{"compound": "Mg2Zn6Ga", "space_group": "P-3m1", "method": "r²SCAN", "volume [Å³ per atom]": 16}
{"compound": "Pr3Os2O10", "space_group": "C2/m", "method": "r²SCAN", "volume [Å³ per atom]": 13}
{"compound": "Na4Pm3YS8", "space_group": "R-3m", "method": "r²SCAN", "volume [Å³ per atom]": 24}
{"compound": "beta-rhenium dioxide", "observed": "volume = 10.41 Å³/atom (diffraction)", "method": "r²SCAN", "volume [Å³ per atom]": 10}
{"compound": "C22H28CuN2O10", "space_group": "P-1", "method": "r²SCAN+rVV10", "volume [Å³ per atom]": 9}
{"compound": "RbPbBiBr6", "space_group": "P-31c", "method": "r²SCAN+rVV10", "volume [Å³ per atom]": 39}
{"compound": "Ag8Al3", "space_group": "C2/m", "method": "r²SCAN", "volume [Å³ per atom]": 17}
{"compound": "AlTaCl8", "space_group": "Cmcm", "method": "r²SCAN+rVV10", "volume [Å³ per atom]": 27}
{"compound": "YTa3Se6", "space_group": "P6322", "method": "r²SCAN", "volume [Å³ per atom]": 23}
{"compound": "Na4NiTeO6", "space_group": "P-1", "observed": "volume = 11.50 Å³/atom (293 K, diffraction)", "method": "r²SCAN+U", "volume [Å³ per atom]": 11}
{"compound": "Hf2TiNi3PdAs4", "space_group": "Pm", "method": "r²SCAN", "volume [Å³ per atom]": 16}
{"compound": "Ca2Ni4GeSb3", "space_group": "P-4m2", "method": "r²SCAN", "volume [Å³ per atom]": 19}